crystal & space group & case & functional & remark & result & observed \\
\hline
ZnHgSe2 & Cm & - & DFT-PBEsol & - & V/N 25.4 A^3/atom & - \\
low-cristobalite GaPO$_4$ & - & - & M06-HF & - & calculated direct gap E$_g$,dir 14.07 eV & GaPO4 (P3121): band gap 7.1 eV \\
Hf2ZrVN4 & Pmm2 & - & PET-MAD-S 1.6 (machine-learned potential) & - & V/N 11.0 A^3/atom & - \\
MgZn$_2$S$_2$Se & P3m1 & (0001) biaxial strain, ε = -1% & PET-OMat-S (machine-learned potential) & - & V/N 22.0 A^3/atom & - \\
BaMgF2 & R-3m & - & DFT-PBEsol & - & K$_0$ 44 GPa & - \\
Ge$_4$SSe$_3$ & Pmmm & - & DFT-PBEsol & - & mass density 5.558 g/cm³; average distance from each atom to its closest neighbor 2.734 Å; lattice parameter a 3.893 Å; cell parameter along the b axis 5.510 Å; unit-cell edge length c 7.793 Å; average nearest-neighbor distance at the 6-coordinate Ge site 2.755 Å & - \\
InSe & C2/m & +1.5% biaxial strain in the (100) plane, other dimensions held & r2SCAN+D3(BJ) & doubtful: it relaxed to a cell whose proportions differ from the given one's by over 8% & energy difference ΔE with respect to the unstrained lattice 2.821 meV/atom; mean in-plane normal stress in the tension-positive convention 1.077 GPa & - \\
nickel boride NiB$_2$ & Pmmn & - & DFT-r2SCAN & - & density of states within about 0.2 eV of the Fermi energy 0.344 states/eV per atom & - \\
rubidium cobalt selenide RbCoSe$_2$ & I$\bar{4}$m2 & - & DFT-r2SCAN & - & formation enthalpy -0.56 eV atom⁻¹ & - \\
barium bismuth zirconium oxide BaBi$_2$ZrO$_6$ & R$\bar{3}$ & at a pressure of 1.5 GPa & DFT (LDA) & - & V/N 16.3 A^3/atom & - \\
Hg2Al & P21/m & - & DFT-PBEsol & - & density of states within about 0.2 eV of the Fermi energy 0.360 states/eV per atom & - \\
MgGa2GeN4 & I-42m & - & DFT-PBEsol & without LO-TO splitting & highest phonon wavenumber at q = 0 (without LO–TO splitting) 708 cm-1 & - \\